DFT results

MS-B86bl gives Nb₃SnO₆ (space group P6₃22) a density of states within about 0.4 eV of the Fermi energy of 0.424 states/eV per atom. GGA-PBEsol predicts that CdMg₅SSe₅ (space group P3m1) has a mass per unit volume of 3.537 g/cm^3, an average distance from each atom to its closest neighbor of 2.543 Å, a lattice parameter along the a axis of 4.200 Å, a c of 20.31 Å and an average of the 4 shortest interatomic distances from the Mg site of 2.560 Å. r²SCAN predicts that Pb₆SSe₃Te₂ (space group P3m1) (remark: doubtful) has a CBM effective mass of 0.15 m_e. HSEsol gives ordered AlAs₀.₇₅Sb₀.₂₅ (space group R3m) a computed Eg of 1.18 eV. HSE06+D3 predicts that C₅H₅Cl₃Hf (space group P2₁/m) (at p = 1.5 GPa) has a computed direct band gap of 5.003 eV and a harmonic mean of the directional hole effective masses of 2.844 m_e. MGGAC predicts that TiSn₃SSe₇ (space group Pm) (biaxially strained by -2.4% in the (001) plane) has a reflectance (589 nm) of 28.09 %, an index of refraction at 589 nm of 3.061, an extinction coefficient k at 589 nm of 0.732, an index of refraction at 193 nm of 2.378 and an extinction coefficient k at 193 nm of 2.223. PET-OMat-S (machine-learned potential) predicts that Lu₂Mn₂O₃Se₂ (space group I4/mmm) (remark: not the ground state; without LO-TO splitting) has a highest Γ-point phonon frequency of 595 1/cm. SevenNet-0 (machine-learned potential) predicts that BiInSe2 (space group R-3m) has a c44 of 14.01 GPa, a VRH Poisson's ratio of 0.312, a longitudinal acoustic velocity (polycrystalline average) of 2.551 km/s, a transverse wave speed cT in a polycrystalline solid of 1.333 km/s and a Debye characteristic temperature from elastic data of 142.1 K. EAM (force field) gives PtAu₁₅ (space group P6̄m2) a lowest zone-center optical phonon frequency (negative if imaginary) of 33.04 1/cm. MACE-MPA-0 (machine-learned potential) predicts that CsInBiH (space group P3m1) has a ΔHf of -0.26 eV per atom. mBEEF predicts that NbTaCo₃Ir (space group R3m) has a net magnetization of 0.78 μB per atom. vdW-DF predicts that MnNi₆Zn (space group P4/mmm) has a net magnetization of 0.69 μB per atom. HSEsol+SOC predicts that Tl₃ClBr₂ (space group P3̄m1) has a bulk modulus K of 22 GPa. SevenNet-l3i5 (machine-learned potential) predicts that Fe5CoNi4 (space group Cmmm) has a bulk modulus K of 207 GPa. PET-OMAD-S (machine-learned potential) predicts that rocksalt GaP has an atomic volume of 16.5 Å³/atom. Experiment gives GaP (F-43m) a volume of 20.24 Å³/atom (diffraction). GGA-PBEsol predicts that Ba₃Ge₂Si₂ (space group Immm) has an atomic volume of 28.5 Å³/atom. GGA-PBEsol gives CsRb₂ReO₄ (space group I4̄) (remark: doubtful) a CBM effective mass of 2.29 m_e. HSE06+D3 gives SeOCl2 (space group Pca21) a CBM effective mass of 1.57 m_e. mBEEF gives Na2Nb2Se3Te (space group P3m1) (remark: doubtful) a CBM effective mass of 0.48 m_e. MACE-MPA-0 (machine-learned potential) gives CrPt₉Au₂ (space group P4/mmm) a ΔHf of -0.05 eV per atom. r²SCAN predicts that NaLiCuF₆ (space group P3̄1c) has a ΔHf of -2.14 eV per atom. r²SCAN+SOC gives Sr2Cu2Al (space group R-3m) (-2.4% biaxial strain in the (0001) plane) (remark: doubtful) an energy difference ΔE with respect to the unstrained lattice of 12.91 meV atom⁻¹. GGA-PBEsol gives RhNiTi₂Al₄ (space group Imm2) a bulk modulus K of 142 GPa. PET-OMAD-S+D3(BJ) (machine-learned potential) predicts that ZrPt2SSe5 (space group Cm) (remark: doubtful: it relaxed to a cell whose proportions differ from the given one's by over 8%) has a modulus of rigidity (Hill average) of 26.83 GPa, a Hill-averaged Young's modulus of 69.08 GPa and a VRH Poisson's ratio of 0.288.